DFT (r2SCAN) run on ordered Sn0.5Si0.5C2 [P1] (remark: doubtful: the cells may differ in a second way, such as a distortion that only some of them made, so their differences needn't come from the stated change) finished: density of states within about 0.4 eV of the Fermi level = 0.149 states/eV per atom
SevenNet-0 (machine-learned potential) run on SrZrPbO5 [P-1] finished: lowest optical phonon at the zone centre (negative if imaginary) = 39.70 cm⁻¹
DFT (PBEsol) run on Hf2MoPd [Fm-3m] finished: phonon-limited resistivity at 300 K = 9.7 μΩ cm
DFT (r2SCAN) run on YSi2TaSe8 [I-4m2] finished: density = 5.261 g/cm³, mean distance to the nearest neighbour = 2.360 Å, lattice constant a = 8.788 Å, lattice constant c = 7.830 Å, mean distance from the Se site to its first shell of neighbours = 2.270 Å
DFT (r2SCAN) run on MgMoS4 [P2/c] finished: lowest optical phonon at the zone centre (negative if imaginary) = 36.43 cm⁻¹
DFT (PBEsol) run on PbSnS2 [R-3m], +1.5% biaxial strain in the (0001) plane finished: energy relative to the unstrained cell = 2.714 meV/atom, mean in-plane stress, positive in tension = 1.206 GPa
DFT (PBEsol) run on TaVB4 [P6/mmm], 1 + 1 superlattice finished: density of states within about 0.4 eV of the Fermi level = 0.385 states/eV per atom, Drude plasma energy (mean over directions) = 6.546 eV, Drude plasma energy (in the basal plane) = 6.712 eV, Drude plasma energy (along c) = 6.202 eV, resistivity times mean free path, ρλ (mean over directions) = 7.161 10⁻¹⁶ Ω m², resistivity times mean free path, ρλ (in the basal plane) = 6.825 10⁻¹⁶ Ω m²
hybrid DFT (HSE06) run on InGa2P3 [I-4m2], -2.4% biaxial strain in the (001) plane finished: calculated band gap = 2.04 eV
r2SCAN+rVV10 run on FrRhF6 [R-3] finished: largest spin moment on one atom = 1.117 μB
vdW-DF2 run on SrGa2P2 [R-3m] finished: volume = 25.0 Å³/atom
DFT (PBEsol) run on MgZn3S4 [P-43m] finished: energy of formation = -0.96 eV/atom
PBEsol+SOC run on TiCu3Al2 [P4/mmm] finished: density of states within about 0.2 eV of the Fermi level = 0.407 states/eV per atom, largest spin moment on one atom = 0.542 μB, largest orbital moment on one atom, in size = 0.007 μB
LAK run on iron digermanide [I4/mcm], +1.6% biaxial strain in the (110) plane finished: net moment = 0.65 μB/atom
r2SCAN+D3(BJ) run on TaVCSe2 [P3m1] finished: density of states within about 0.2 eV of the Fermi level = 0.222 states/eV per atom
DFT (PBEsol) run on ordered Sc0.2Ga0.8N [I4/m] finished: volume = 9.8 Å³/atom
HSEsol run on WMoSiGe3 [Cm], -1% uniaxial strain along [100] finished: volume = 14.1 Å³/atom
DFT (PBEsol) run on InAl3P2Sb2 [Cm], -1% biaxial strain in the (001) plane (remark: without LO-TO splitting) finished: top optical phonon = 433 cm-1
DFT (r2SCAN) run on Cd2Zn4S3Se3 [P3m1] finished: volume = 23.0 Å³/atom
AM05 run on silver(III) oxide [Fdd2] finished: volume = 12.5 Å³/atom; vs lab value: volume = 12.36 Å³/atom (diffraction)
DFT (r2SCAN) run on calcium nitride fluoride [R-3m] finished: energy of formation = -2.26 eV/atom
DFT (PBEsol) run on BaTiP2S8 [P-3] finished: hole mass (harmonic mean over directions) = 1.007 m_e, shear modulus (Hill average) = 25.97 GPa, Young's modulus (Hill average) = 63.07 GPa, elastic constant C11 = 84.94 GPa, elastic constant C12 = 17.46 GPa
DFT (r2SCAN) run on gamma-copper(I) bromide [F-43m] finished: calculated band gap = 0.91 eV; vs lab value: band gap = 3.07 eV (zinc blende, 0 K, direct)
DFT (r2SCAN) run on Sr4GeS5 [I4], at 2 GPa finished: volume = 25.6 Å³/atom
SevenNet-0 (machine-learned potential) run on Pd4AuSn [C2/m], -1.5% uniaxial strain along [001] (remark: without LO-TO splitting) finished: top optical phonon = 156 cm-1
DFT (PBEsol) run on Zr2VGa3 [R-3m] finished: energy of formation = -0.50 eV/atom
DFT (PBEsol) run on gadolinium pyrosilicate [C2/m], +0.75% biaxial strain in the (100) plane (remark: without LO-TO splitting) finished: top optical phonon = 1045 cm-1
DFT (PBEsol) run on Cd2Sn2P3Sb [C2] finished: shear modulus (Hill average) = 25.82 GPa, Young's modulus (Hill average) = 67.35 GPa, Poisson's ratio (Hill average) = 0.304, longitudinal speed of sound in a polycrystal = 4.205 km/s, transverse speed of sound in a polycrystal = 2.231 km/s, elastic Debye temperature = 247.2 K
DFT (r2SCAN) run on wurtzite cadmium oxide, +1% uniaxial strain along [1-100] finished: calculated smallest direct gap = 0.154 eV; vs lab value: CdO (Fm-3m): smallest direct gap = 2.22 eV (polycrystal, optical, degenerate n-type, annealed at 800 C, Burstein-shifted, photocurrent spectroscopy)
PET-MAD-S 1.6 (machine-learned potential) run on La2Al2S [C2/m] finished: highest zone-centre vibration of the computed cell = 380.6 cm⁻¹
PBEsol+DMFT run on LiTaRuGe [F-43m] finished: largest lasting moment of a d shell in the paramagnet = 0.000 μB, largest instantaneous moment of a d shell = 1.462 μB
DFT (PBEsol) run on ordered Sc0.75Al0.25N [I4/mmm], at 5 GPa finished: calculated band gap = 0.20 eV
DFT (PBEsol) run on InGa2Sb2As [Imm2] finished: lowest optical phonon at the zone centre (negative if imaginary) = 51.71 cm⁻¹, mean lattice thermal conductivity at 300 K = 14.02 W/(m K), mean lattice thermal conductivity at 300 K with a single isotope of each element = 14.16 W/(m K)